Computed values

Calculations on In2 La1 Pd1 Pt1 (No. 129) (+0.75% shear deformation between [110] and [001]) with r²SCAN (remark: doubtful: it relaxed to a cell whose proportions differ from the given one's by over 8%) yield a calculated band gap of 0.00 eV.

Calculations on F30 O6 S7 (No. 148) with HSE yield a calculated band gap of 5.32 eV.

With HSE, we obtain for SnGe4S5 (C2/m) (on the lattice of SnGe4Se5) a calculated band gap of 0.39 eV.

With HSE06+D3(BJ), we obtain for C5H8F4N2O (No. 15) (at 2 gigapascals) a calculated band gap of 6.38 eV.

With DSH, we obtain for As2 C2 F12 N2 Te4 (No. 14) (at 2 gigapascals) a calculated band gap of 2.96 eV.

Calculations on La2LuSn2 (Immm) with HSE yield a calculated band gap of 0.00 eV.

With r²SCAN, we obtain for Ag1 Bi1 Na2 S4 (No. 82) a calculated band gap of 0.68 eV.

Calculations on F1 Na3 S1 (No. 221) with HSE yield a calculated band gap of 3.59 eV.

Calculations on Al5 In1 Sb6 (No. 6) with HSE06@PBE yield a calculated band gap of 1.63 eV.

Calculations on Al1 Cs1 O8 Se2 (No. 164) (at 8 gigapascals) with mTASK yield a calculated band gap of 5.45 eV.

Calculations on Be2 Mg3 Se4 Te1 (No. 44) with HISS+SOC yield a calculated band gap of 2.64 eV.

Calculations on Al2 Co1 Cu1 Ru2 Ti2 (No. 82) with r2SCAN+rVV10 yield a calculated band gap of 0.00 eV.

Calculations on Pb1 Si5 (No. 42) (under uniaxial strain of -3% in the [100] direction) with OFR2 yield a calculated band gap of 0.00 eV.

With r2SCAN50, we obtain for Lu2 O7 Si2 (No. 12) a calculated band gap of 9.85 eV. When it is measured, the optical gap is 7.15 eV (10 K, exciton peak in synchrotron VUV luminescence excitation).

With HSE, we obtain for Ga5 Ru2 Sr1 (No. 71) a calculated band gap of 0.00 eV.

Calculations on Li1 Mg1 Na1 Se4 Zr1 (No. 10) (under uniaxial strain of -0.5% in the [100] direction) with HSE yield a calculated band gap of 1.32 eV.

With HSE, we obtain for N1 O1 Zr3 (No. 148) a calculated band gap of 0.00 eV.

With vdW-DF-C09, we obtain for Ga1 In1 S3 (No. 36) a calculated band gap of 1.80 eV. Measurements on Ga1 In1 S3 (P61) find a band gap of 2.73 eV (imaging spectroscopic ellipsometry).

Calculations on Al3 Nb2 Ni1 (No. 194) (-2.4% (10-10) biaxial strain) with HSE yield a calculated band gap of 0.00 eV.

Calculations on Ga1 O6 Y3 (No. 36) (under uniaxial strain of +1.6% in the [100] direction) with r²SCAN yield a calculated band gap of 4.24 eV. Measurements on unstrained Ga1 O6 Y3 (Cmc21) find a band gap of 5.49 eV (powder, UV-visible absorption).

Calculations on AuBi (I4/m) with GGA-PBEsol yield a calculated band gap of 0.00 eV.

With DFT-LDA, we obtain for Ba2 Nb1 O6 Sc1 (No. 38) a calculated band gap of 1.38 eV.

With LC-ωPBE, we obtain for Hg1 Pb3 S4 (No. 215) a calculated band gap of 5.04 eV.

Calculations on Cu3 Fe6 Ni2 Pd1 (No. 123) (-2.25% biaxial strain in (001), no Poisson relaxation) with HISS yield a calculated band gap of 0.00 eV.